First-principles data

rhombohedral AlIn$_3$PAs$_3$ (R3m), +1.5% [1$\bar{1}$00] uniaxial strain; HSE; unit cell dimension a 4.248 Å; c-axis lattice parameter 41.14 Å; calculated density 4.909 g cm⁻³; nearest-neighbor distance averaged over all atoms 2.543 Å; shortest In–neighbor distance in the first coordination shell 2.553 Å; maximum distance from In to its first-shell neighbors 2.652 Å
tetragonal Hg$_3$BeS$_4$ (I$\bar{4}$2m), biaxial ε$_∥$ = +1%, (001) plane; HSE; unit cell dimension a 5.707 Å; c-axis lattice parameter 11.04 Å; calculated density 6.825 g cm⁻³; nearest-neighbor distance averaged over all atoms 2.295 Å; shortest Hg–neighbor distance in the first coordination shell 2.554 Å; maximum distance from Hg to its first-shell neighbors 2.588 Å
SnGeSi6 (P-42m), +1.2% biaxial strain in the (001) plane; r²SCAN; unit cell dimension a 5.672 Å; c-axis lattice parameter 5.559 Å; calculated density 3.341 g cm⁻³; nearest-neighbor distance averaged over all atoms 2.419 Å; shortest Ge–neighbor distance in the first coordination shell 2.431 Å; maximum distance from Ge to its first-shell neighbors 2.431 Å
hexagonal Mn$_2$Ge (P6$_3$/mmc); GGA-PBEsol; unit cell dimension a 4.110 Å; c-axis lattice parameter 4.976 Å; calculated density 8.327 g cm⁻³; nearest-neighbor distance averaged over all atoms 2.411 Å
orthorhombic KRbS (Pnma); HSE; unit cell dimension a 8.300 Å; lattice parameter b 4.999 Å; c-axis lattice parameter 9.505 Å; calculated density 2.638 g cm⁻³; nearest-neighbor distance averaged over all atoms 3.222 Å; average bond length from S to its 9 closest atoms 3.375 Å
orthorhombic Pb$_6$SSe$_3$Te$_2$ (Pmm2); r²SCAN; unit cell dimension a 4.414 Å; lattice parameter b 6.311 Å; c-axis lattice parameter 13.27 Å; calculated density 7.939 g cm⁻³; nearest-neighbor distance averaged over all atoms 3.063 Å
trigonal ReWS$_3$Te (P3m1); r²SCAN+D3(BJ); unit cell dimension a 3.195 Å; c-axis lattice parameter 13.06 Å; calculated density 8.540 g cm⁻³; nearest-neighbor distance averaged over all atoms 2.452 Å; shortest S–neighbor distance in the first coordination shell 2.346 Å; maximum distance from S to its first-shell neighbors 2.411 Å
monoclinic NiCuO$_2$ (C2/m), biaxial ε$_∥$ = -0.5%, (001) plane; r²SCAN (remark: doubtful); unit cell dimension a 5.395 Å; lattice parameter b 2.806 Å; c-axis lattice parameter 5.580 Å; calculated density 6.757 g cm⁻³; nearest-neighbor distance averaged over all atoms 1.982 Å; shortest Cu–neighbor distance in the first coordination shell 1.963 Å
HgBe3S3Se (R3m), +2% uniaxial strain along [11-20]; r²SCAN; unit cell dimension a 3.643 Å; c-axis lattice parameter 36.68 Å; calculated density 4.698 g cm⁻³; nearest-neighbor distance averaged over all atoms 2.146 Å; shortest S–neighbor distance in the first coordination shell 2.057 Å; maximum distance from S to its first-shell neighbors 2.234 Å
trigonal Ti$_2$HfTe$_6$ (P$\bar{3}$1m), biaxial ε$_∥$ = -2%, (0001) plane; r²SCAN+D3(BJ); unit cell dimension a 6.536 Å; c-axis lattice parameter 6.720 Å; calculated density 6.946 g cm⁻³; nearest-neighbor distance averaged over all atoms 2.775 Å; shortest Hf–neighbor distance in the first coordination shell 2.833 Å; maximum distance from Hf to its first-shell neighbors 2.833 Å
MgBiSbF12 (P1), -1.5% biaxial strain in the (001) plane; r²SCAN+D3(BJ); unit cell dimension a 4.927 Å; lattice parameter b 5.324 Å; c-axis lattice parameter 8.724 Å; calculated density 4.964 g cm⁻³; nearest-neighbor distance averaged over all atoms 1.933 Å; shortest F–neighbor distance in the first coordination shell 1.851 Å
B19′ TiNi; r²SCAN; unit cell dimension a 2.907 Å; lattice parameter b 3.973 Å; c-axis lattice parameter 4.901 Å; calculated density 6.543 g cm⁻³; nearest-neighbor distance averaged over all atoms 2.518 Å; β (conventional cell) 107.1 degrees; vs experiment: a = 2.904, b = 4.121, c = 4.649 Å (powder, X-ray diffraction, on the paper's own axes), density = 6.45 g/cm³ (low-temperature phase, Nitinol, near-equiatomic)